First-principles data

Task: estimate the MACE-MPA-0 (machine-learned potential) result for ZrTiCrN3 [P3m1, #156] (remark: not the ground state).
Answer: average volume per atom 10 A^3/atom

Q: What does PW91 give for IrCu3 [Cmmm, #65] (using the CoCu3 cell parameters)?
A: The DOS near EF (about ±0.2 eV) is 0.621 states/eV per atom and the average band velocity magnitude at EF is 4.141 10⁵ m/s.

Task: estimate the WC result for NiAgAl2 [R-3m, #166].
Answer: average band velocity magnitude at EF 7.439 10⁵ m/s

Q: What does PET-OMat-S (machine-learned potential) give for Ta2Zr4CN5 [P3m1, #156]?
A: The G_Hill is 113.8 GPa, the Young's modulus (Voigt–Reuss–Hill average) is 294.9 GPa, the elastic constant C11 is 389.1 GPa, the elastic constant C12 is 123.9 GPa, the elastic constant C13 is 169.8 GPa and the elastic constant C33 is 478.9 GPa.

Task: estimate the PBE0@PBE result for a sheet of InGaSe2 (remark: doubtful).
Answer: electron affinity χ 3.9 eV

Q: What does rev-vdW-DF2 give for Cs4ZrSnI12 [R-3m, #166] (under biaxial strain of +1.5% in the (11-20) plane)?
A: The conduction-band effective mass is 0.47 m0.

Q: What does DFT-PBE give for NbNiC [Pmma, #51]?
A: The average volume per atom is 11 A^3/atom.

Q: What does hybrid DFT (HSE06) give for Sc2Ge2Se5 [P-3m1, #164]?
A: The calculated bandgap is 1.2 eV.

Q: What does DFT-PBEsol give for KLaTi2O6 [Pmm2, #25] (+5.4% [001]/[010] shear strain) (remark: doubtful)?
A: The direction-averaged hole mass mh (harmonic mean) is 1.395 m0.

Q: What does DFT (LDA) give for NaBiSn2O6 [P4mm] (at 4.5 GPa)?
A: The calculated Eg (direct) is 2.171 eV.

Task: estimate the DFT-PBE result for BaTiO2S [Pm, #6].
Answer: minimum distance from O to its nearest neighbors 1.741 Å and longest center-to-vertex distance in the O coordination polyhedron 1.958 Å

Q: What does revPBE give for cubic BaTiO3 [Pm-3m] (+2% uniaxial strain along [001], other dimensions held) (remark: doubtful)?
A: The direction-averaged hole mass mh (harmonic mean) is 1.147 m0.

Task: estimate the DFT (r2SCAN) result for Sn3Si7 [R3m, #160] (under biaxial strain of -1.6% in the (0001) plane) (remark: without LO-TO splitting).
Answer: highest optical phonon frequency at Γ 490 cm-1

Task: estimate the DFT (r2SCAN) result for AuCu3-type LaSn3.
Answer: G_Hill 29.45 GPa, Young's modulus (Voigt–Reuss–Hill average) 75.70 GPa, elastic constant C11 86.86 GPa, elastic constant C12 44.78 GPa, elastic constant C44 36.88 GPa and VRH Poisson's ratio 0.285
Measurements on it find a Young's modulus of 64 GPa (nanoindentation), a C11 of 70.5 GPa (295 K, inelastic neutron scattering), a C12 of 42 GPa (295 K, inelastic neutron scattering) and a C44 of 33.5 GPa (295 K, inelastic neutron scattering).

Q: What does PET-MAD-S 1.6 (machine-learned potential) give for MoWS4 [P-3m1, #164] (remark: doubtful: it includes the strain energy of another functional's geometry)?
A: The heat of formation is -1.0 eV per atom.

Task: estimate the PET-MAD-S 1.6 (machine-learned potential) result for RuWC2 [P3m1, #156].
Answer: softest optical mode frequency at q = 0 (negative if unstable) 73.31 cm-1

Q: What does DFT-PBE give for Na2InGa [F-43m]?
A: The bulk modulus is 23 GPa.

Task: estimate the DFT-PBEsol result for Fe4PtNi3 [P4/mmm, #123].
Answer: DOS near EF (about ±0.2 eV) 0.653 states/eV per atom, spin polarization near EF -34.89 % and largest local magnetic moment (spin contribution) 2.625 Bohr magnetons

Q: What does PET-OMat-S (machine-learned potential) give for Ge3Si3P8 [Pm, #6]?
A: The softest optical mode frequency at q = 0 (negative if unstable) is -136.8 cm-1.

Q: What does DFT (r2SCAN) give for TiWO5 [Pm, #6] (under biaxial strain of -2% in the (001) plane)?
A: The average volume per atom is 12 A^3/atom.

Task: estimate the DFT-PBE result for BaSrTi2O6 [Fm-3m, #225].
Answer: calculated Eg (direct) 1.915 eV
Measurements on BaSrTi2O6 (alloy, Pm-3m) find a smallest direct gap of 3.96 eV (film, optical transmittance).

Q: What does DFT-PBE give for Ti6BSi2 [P-62m, #189] (under biaxial strain of +3% in the (0001) plane)?
A: The average volume per atom is 15 A^3/atom.
When unstrained Ti6BSi2 (P-62m) is measured, the volume is 14.86 Å³/atom (diffraction).

Task: estimate the PBE+D3(BJ) result for HfSSe [P3m1, #156].
Answer: ρ_calc 7.013 g/cc, average distance from each atom to its closest neighbor 2.579 Å, cell parameter a 3.655 Å, c 5.926 Å and ⟨d⟩ from the Hf site to its 6 NNs 2.601 Å

Task: estimate the DFT-PBE result for ferroelectric NaNO2 (uniaxial [010] strain of +1.6%, laterally clamped).
Answer: strain energy 0.691 meV/atom and σ (uniaxial, tension positive) 0.932 GPa